{"compound": "pyrochlore Lu2Zr2O7", "space_group": "Fd-3m", "method": "SevenNet-0 (machine-learned potential)", "lowest optical phonon at the zone centre (negative if imaginary) [cm⁻¹]": -34.83}
{"compound": "LiGaTe2", "space_group": "No. 160", "method": "PET-OMat-S (machine-learned potential)", "lowest optical phonon at the zone centre (negative if imaginary) [cm⁻¹]": 32.88}
{"compound": "Ba2HfZrO6", "space_group": "Fm-3m", "system": "-2% biaxial strain in the (001) plane", "method": "PBEsol", "energy relative to the unstrained cell [meV/atom]": 15.07, "mean in-plane stress, positive in tension [GPa]": -8.418}
{"compound": "Ta2NbW2C5", "space_group": "No. 166", "system": "at 10 GPa", "method": "MS2", "volume [Å³/atom]": 10.5}
{"compound": "PdTa2S5", "system": "sheet", "method": "PBEsol", "calculated band gap [eV]": 0.00}
{"compound": "NaBiTe2", "space_group": "No. 123", "method": "PET-OMat-S (machine-learned potential)", "remark": "without LO-TO splitting", "highest zone-center phonon frequency [cm-1]": 174}
{"compound": "Ga4Al3As7", "space_group": "No. 8", "system": "+1.2% biaxial strain in the (100) plane", "method": "LDA", "mean electron effective mass [m_e]": 0.06}
{"compound": "ordered PtGe0.25Si0.75", "space_group": "No. 6", "method": "PET-OMat-S (machine-learned potential)", "formation energy [eV/atom]": -0.61}
{"compound": "ordered Si1.5Ge0.5C", "space_group": "No. 25", "method": "PBEsol", "calculated band gap [eV]": 0.00}
{"compound": "Ca2BiNbO6", "space_group": "No. 123", "method": "PBE", "density of states within about 0.2 eV of the Fermi level [states/eV per atom]": 0.137}
{"compound": "cubic perovskite BaTiO3", "experiment": "band gap 3.41 eV (thermal gap from high-temperature equilibrium conductivity (above 600 C), conductivity minimum vs PO2)", "method": "AM05", "calculated band gap [eV]": 1.69}
{"compound": "alpha-CsSnI3", "space_group": "No. 221", "system": "-0.8% uniaxial strain along [001]", "method": "PW91", "calculated band gap [eV]": 0.44}
{"compound": "TaWCo6", "space_group": "No. 123", "system": "-3.6% uniaxial strain along [110]", "method": "LAK", "remark": "doubtful", "density of states within about 0.2 eV of the Fermi level [states/eV per atom]": 0.345, "spin polarisation near the Fermi level [%]": -61.42, "largest spin moment on one atom [μB]": 1.054}
{"compound": "Hf2SiGeTe8", "space_group": "No. 47", "method": "r²SCAN", "density of states within about 0.4 eV of the Fermi level [states/eV per atom]": 0.566}
{"compound": "Cu2NiSn", "space_group": "No. 38", "system": "-1% biaxial strain in the (001) plane", "method": "SevenNet-0 (machine-learned potential)", "energy relative to the unstrained cell [meV/atom]": 1.210, "mean in-plane stress, positive in tension [GPa]": -1.390}
{"compound": "Al2AsPO8", "space_group": "No. 16", "system": "-1.6% biaxial strain in the (100) plane", "method": "PBE0@PBE", "calculated smallest direct gap [eV]": 6.358}
{"compound": "Cu3AgBr4", "space_group": "P-43m", "system": "+1% biaxial strain in the (001) plane", "method": "GFN1-xTB (tight binding)", "volume [Å³/atom]": 26.2}
{"compound": "TiMo3S8", "space_group": "No. 187", "method": "PBE+D3(BJ)", "formation energy [eV/atom]": -1.07}
{"compound": "Na5AlSe2S2", "space_group": "No. 4", "method": "PBEsol", "calculated band gap [eV]": 2.32}
{"compound": "In2Al5As5Sb2", "space_group": "No. 160", "method": "PET-OMat-S (machine-learned potential)", "remark": "without LO-TO splitting", "highest zone-center phonon frequency [cm-1]": 357}
{"compound": "GaAl2N3", "space_group": "No. 8", "system": "Cm order with 39% unlike pairs", "method": "r²SCAN", "volume [Å³/atom]": 10.7}
{"compound": "Cd3HgZnS5", "space_group": "Cm", "method": "Stillinger-Weber (force field)", "lowest optical phonon at the zone centre (negative if imaginary) [cm⁻¹]": 64.96}
{"compound": "BaSrTi2O6", "space_group": "Amm2", "system": "at 8 GPa", "method": "PBEsol", "remark": "doubtful", "hole mass (harmonic mean over directions) [m_e]": 1.117}
{"compound": "NaKMnF4", "space_group": "No. 107", "method": "r²SCAN", "mean electron effective mass [m_e]": 0.56}
{"compound": "rhombohedral Sb", "space_group": "No. 166", "experiment": "volume 30.14 Å³/atom (diffraction)", "method": "PET-OMAD-S (machine-learned potential)", "volume [Å³/atom]": 29.8}
{"compound": "zincblende GaBi", "space_group": "No. 216", "system": "-2% biaxial strain in the (110) plane", "method": "PET-MAD-S 1.6 (machine-learned potential)", "lowest optical phonon at the zone centre (negative if imaginary) [cm⁻¹]": 191.0}
{"compound": "PbSi3CGe3", "space_group": "No. 25", "method": "PW91", "remark": "doubtful: it includes the strain energy of another functional's geometry", "formation energy [eV/atom]": 0.31}
{"compound": "Ru4CoNiAl6", "space_group": "No. 65", "system": "+2% biaxial strain in the (001) plane", "method": "r²SCAN", "remark": "doubtful", "density of states within about 0.4 eV of the Fermi level [states/eV per atom]": 0.449, "spin polarisation near the Fermi level [%]": -11.60, "largest spin moment on one atom [μB]": 0.824}
{"compound": "Co7GeSi", "space_group": "No. 156", "system": "at 6 GPa", "method": "PBE", "density of states within about 0.2 eV of the Fermi level [states/eV per atom]": 1.090, "spin polarisation near the Fermi level [%]": -58.81, "largest spin moment on one atom [μB]": 1.515}
{"compound": "BaSrCd4As4", "space_group": "P-3m1", "system": "at 0.5 GPa", "method": "PET-OMat-S+D3(BJ) (machine-learned potential)", "volume [Å³/atom]": 25.9}
{"compound": "AlCu", "space_group": "No. 187", "system": "+2% uniaxial strain along [1-100], other dimensions held", "method": "PBE", "mean distance to the nearest neighbour [Å]": 2.602, "shortest distance from Al to its first shell of neighbours [Å]": 2.602, "longest distance from Al to its first shell of neighbours [Å]": 2.839}
{"compound": "NdIr3B2", "space_group": "No. 191", "method": "PBEsol", "net magnetic moment [μB/atom]": 0.55}